SrV3O8 [C2/m], (110) surface, 14.0 Å film / HISS / largest spin moment on one atom: 0.840 μB
Zn2Ge3O8, slab model of the (100) surface, about 10 Å thick (on the ordered crystal's own axes), with Cu for the outermost Zn / HSE12s / largest spin moment on one atom: 0.831 μB
VMnInF6 [P312, No. 149] / r2SCAN / largest spin moment on one atom: 4.413 μB
K2TiF5 [Immm], (100) surface, 6.0 Å film / PBEsol / largest spin moment on one atom: 0.798 μB
NiPtC6N6 [Fm-3m, No. 225] / PBEsol / largest spin moment on one atom: 1.552 μB
MoTa4S10 [R3m, No. 160], vanadium substituting for Ta (site 4 of 4), 8.33% V / r2SCAN / largest spin moment on one atom: 1.526 μB
Al2MnV, slab model of the (110) surface, about 12 Å thick / PBEsol / largest spin moment on one atom: 1.897 μB
UGa3 [Pm-3m], Cd substituting for Ga, 1 in 24 / HSE06 (remark: doubtful: the result may have an error that comes from the set-up or the analysis) / largest spin moment on one atom: 2.338 μB
PtFe2, slab model of the (001) surface, about 11 Å thick, with Cu for the outermost Fe / HSE06 / largest spin moment on one atom: 3.398 μB
KH2N [P21212, No. 18], neutral missing H atom (VH), 32-atom cell / r2SCAN (remark: doubtful: the result may have an error that comes from the set-up or the analysis) / largest spin moment on one atom: 0.294 μB
MnGdCsSe3 [Cmcm, No. 63] / PBEsol+SOC (remark: not the ground state; doubtful) / largest spin moment on one atom: 6.794 μB / largest orbital moment on one atom, in size: 0.025 μB
Mn2RhVSe8 [P-1, No. 2] / HSE06 / largest spin moment on one atom: 3.647 μB
manganese(II) dicyanamide [P42/mnm, No. 136] / r2SCAN+rVV10 (remark: not the ground state) / largest spin moment on one atom: 4.335 μB [expt.: MnC4N6 (Pnnm): ordered moment = 4.61 μB (for Mn, neutron powder diffraction)]
Rb2ReI6 [Fm-3m], (111) surface, 6.5 Å film / PBEsol (remark: not the ground state) / largest spin moment on one atom: 2.134 μB
RuCs4O4 [C2/m, No. 12], (0 1 0) facet, 6.6 Å film / r2SCAN+rVV10 / largest spin moment on one atom: 1.034 μB
rhombohedral neodymium oxyfluoride [R-3m, No. 166], (11-20) facet, 3.9 Å film / SOGGA / largest spin moment on one atom: 2.840 μB
MnAt2 [C2/m] / r2SCAN / largest spin moment on one atom: 4.634 μB
triclinic copper(II) tungstate [P-1, No. 2] / N12 (remark: not the ground state) / largest spin moment on one atom: 0.575 μB [expt.: ordered moment = 0.67 μB (for Cu)]
CdV2Br6, freestanding sheet / PBEsol / largest spin moment on one atom: 2.615 μB
gadolinium pyrogermanate [C2/m, No. 12] / HSE06 / largest spin moment on one atom: 6.843 μB
HMnOCl [Cmc21] / BEEF-vdW / largest spin moment on one atom: 4.497 μB
tribarium silicate [I4/mcm, No. 140], Mo substituting for Si (MoSi), 1 in 4 / HSE06 (remark: doubtful: differences from other cells or methods may come from unequal k-meshes, smearings or other settings) / largest spin moment on one atom: 1.000 μB
CaMnCl4, sheet / PBEsol / largest spin moment on one atom: 4.458 μB
Nd2Be2SiO7 [P-421m, No. 113] / HISS / largest spin moment on one atom: 2.886 μB